First-principles data

monoclinic Ba$_2$ScTaO$_6$ (space group C2/m) by HSE06 => calculated minimum direct band gap 4.673 eV; vs lab value: Ba2ScTaO6 (Fm-3m): band gap 4.66 eV (powder, diffuse reflectance)
LaSnSbO6 (space group P312) by HSE06 => calculated minimum direct band gap 5.252 eV